DFT results

We ran r²SCAN on hexagonal Hf4InGaN2 (P-6m2, No. 187) and found that its volume is 16 Å³ per atom.
When SrBa3S4 (R-3m) is calculated with PBEsol, the volume is 30 Å³ per atom.
We ran r²SCAN on tetragonal InGa2AlP4 (P-4m2, No. 115) and found that its volume is 22 Å³ per atom.
We ran LDA on NbO-type WN (-2% biaxial strain in the (001) plane) and found that its volume is 11 Å³ per atom. In experiments on unstrained WN (P-6m2), the volume is 10.23 Å³/atom (diffraction).
We ran PET-OMat-S (machine-learned potential) on monoclinic Sn2Si3 (Cm, No. 8) and found that its volume is 26 Å³ per atom.
We ran PBEsol on monoclinic MoCr5 (C2/m, No. 12) and found that its volume is 12 Å³ per atom.
When chalcopyrite AgAlS2 (-1.2% biaxial strain in the (001) plane) is calculated with HSE06, the volume is 21 Å³ per atom. In the lab, unstrained AgAlS2 (I-42d) shows a volume of 20.80 Å³/atom (diffraction).
We ran r²SCAN on β-Y2Si2O7 (C2/m, No. 12) and found that its volume is 13 Å³ per atom. In experiments on it, the volume is 12.92 Å³/atom (280 K, diffraction).